DFT results

Compound, Space group, Case, Theory, Remark, Highest phonon wavenumber at q = 0 (without LO–TO splitting) [cm-1], expt.
tetragonal Mn₂InGe, "I4mm, tetragonal", -, PET-OMat-S (machine-learned potential), without LO-TO splitting, 298, -
monoclinic MgNb₂O₆, "C2/m, monoclinic", -, DFT-PBEsol, without LO-TO splitting, 854, "MgNb2O6 (Pbcn): highest zone-centre phonon 906.8 cm⁻¹ (powder, doped, Raman)"
monoclinic Hf₂GeS₄Se₂, "Cm, monoclinic", "uniaxial strain ∥ [010]: -1.5%, transverse dimensions constant", SevenNet-0+D3(BJ) (machine-learned potential), without LO-TO splitting, 316, -
K2NaBi, P63/mmc, -1% biaxial strain in the (0001) plane, MACE-MPA-0 (machine-learned potential), without LO-TO splitting, 140, -
orthorhombic SrAg₂SiTe₄, "I222, orthorhombic", -, optB88-vdW, without LO-TO splitting, 332, -
HfTi5C3, P31m, -, DFT-HSE06, without LO-TO splitting, 687, -
cubic MgRuIrGa, "F-43m, cubic", -, PET-OMat-S (machine-learned potential), without LO-TO splitting, 329, -
CsKH2S2, Pm, +2% biaxial strain in the (100) plane, DFT-r2SCAN, without LO-TO splitting, 2652, -
monoclinic Ac₂YTl₃Te₆, "C2/m, monoclinic", -, DFT-PBEsol, without LO-TO splitting, 142, -
hexagonal NbS, "P-6m2, hexagonal", "(10-10)-plane biaxial strain: +2%, cell clamped out of plane", DFT-HSE06, without LO-TO splitting, 348, -
monoclinic Sc₃In₃Al₂N₈, "P2/m, monoclinic", "uniaxial strain ∥ [010]: -3%, transverse dimensions constant", DFT-PBEsol, without LO-TO splitting, 682, -
monoclinic K₂Li₂PtO₄, "C2/m, monoclinic", +1% strain applied along the [001] axis, MACE-MPA-0 (machine-learned potential), without LO-TO splitting, 640, -
tetragonal MnBeZn₂O₄, "I-42m, tetragonal", -, CAM-B3LYP, without LO-TO splitting, 656, -
tetragonal Mg₄CuGa, "I422, tetragonal", "(100) biaxial strain, ε = -3%", DFT-PBEsol, without LO-TO splitting, 277, -
zincblende HgSe, "F-43m, cubic", -1% strain applied along the [111] axis, N12, without LO-TO splitting, 119, unstrained HgSe (F-43m): highest zone-centre phonon 132 cm⁻¹ (far-infrared reflectivity)
trigonal BaOsAsO₆, "P312, trigonal", -, MACE-MPA-0 (machine-learned potential), not the ground state; without LO-TO splitting, 661, -
monoclinic Sc₄CO, "P2/m, monoclinic", -, DFT-PBEsol, without LO-TO splitting, 534, -
rhombohedral Ti₂MnB₆, "R-3m, rhombohedral", -, DFT-PBEsol, without LO-TO splitting, 948, -
orthorhombic Fe₂InB₂, "Cmmm, orthorhombic", -, DFT-PBEsol, not the ground state; without LO-TO splitting, 906, -
WAg2Ni, P4/mmm, -, PET-OMat-S (machine-learned potential), without LO-TO splitting, 238, -
rhombohedral KNa₂Au₃SbP, "R3m, rhombohedral", -, DFT-r2SCAN, without LO-TO splitting, 329, -
trigonal CsLiCdF₆, "P312, trigonal", -, PET-MAD-S 1.6 (machine-learned potential), without LO-TO splitting, 460, -
cubic ZrRu₂In, "Fm-3m, cubic", -, DFT (LDA), without LO-TO splitting, 192, -
monoclinic Sn₂TiSe₆, "C2/m, monoclinic", -, r2SCAN+rVV10, without LO-TO splitting, 270, -
Al4GeSiO10, Amm2, -, DFT-PBEsol, without LO-TO splitting, 934, -
monoclinic AlIn₃P₃Sb, "Pm, monoclinic", -, PET-MAD-S 1.6 (machine-learned potential), without LO-TO splitting, 412, -
tetragonal Al₃P₂As, "P-4m2, tetragonal", at 1 gigapascals, DFT-PBEsol, without LO-TO splitting, 467, -
trigonal Cd₃HgS₂Te₂, "P3m1, trigonal", +1% strain applied along the [0001] axis, Stillinger-Weber (force field), without LO-TO splitting, 348, -
tetragonal CaZnGe, "P4/nmm, tetragonal", -, PET-OMAD-S (machine-learned potential), without LO-TO splitting, 214, -
orthorhombic Li₂CsCl₃, "Immm, orthorhombic", -, DFT-HSE06, without LO-TO splitting, 346, -
tetragonal Fr₂AsOCl₄F, "I4mm, tetragonal", -1.6% strain applied along the [001] axis, HSEsol, without LO-TO splitting, 873, -
CdPSeS2, C2/m, -, HSE06+D3, without LO-TO splitting, 580, -